[BEEF-vdW] Zr2CB (Pmma, orthorhombic): ΔE_f = -0.58 eV per atom
[vdW-DF3-opt2] In2Ga3BAs6 (Pmm2): ΔE_f = -0.08 eV per atom
[rev-vdW-DF2] AlSbSiS (P3m1, trigonal): ΔE_f = -0.38 eV per atom
[LDA] Mn3SnAs (P-4m2): ΔE_f = 0.43 eV per atom
[rev-vdW-DF2] CsAgCl2 (P4/nmm): ΔE_f = -1.38 eV per atom
[HSE06] Cu4Al (Cmmm, orthorhombic): ΔE_f = 0.10 eV per atom
[PET-OMAD-S (machine-learned potential)] RuCuAl2 (Fm-3m, cubic): ΔE_f = -0.42 eV per atom
[PBEsol] TaGeSe2 (P-6m2): ΔE_f = -0.49 eV per atom
[LDA] Ca2MgPAs (Cmc21, orthorhombic): ΔE_f = -1.13 eV per atom
[PBEsol] rubidium azide (P4/mmm, tetragonal): ΔE_f = -0.22 eV per atom [measured: RbN3 (I4/mcm): formation enthalpy -3.766 kJ/mol (298.15 K, National Bureau of Standards evaluation of thermochemical measurements)]
[WC] TiAuIn (F-43m): ΔE_f = -0.25 eV per atom
[MACE-MPA-0 (machine-learned potential)] TiNb (Fd-3m): ΔE_f = 0.02 eV per atom